AlB2-type magnesium diboride by PET-OMat-S (machine-learned potential) → mean atomic volume 9.6 A^3/atom [expt.: volume 9.68 Å³/atom (diffraction)]
cubic ZrPtGe (F-43m, cubic), -1.5% (001) biaxial strain by r²SCAN-L → mean atomic volume 19.6 A^3/atom [expt.: unstrained ZrPtGe (Pnma): volume 16.91 Å³/atom (295 K, diffraction)]
Zr2NbIr (Ama2) by DFT-LDA → mean atomic volume 17.8 A^3/atom
orthorhombic Zn₃HgSe₄ (Amm2, orthorhombic) by Stillinger-Weber (force field) → mean atomic volume 26.3 A^3/atom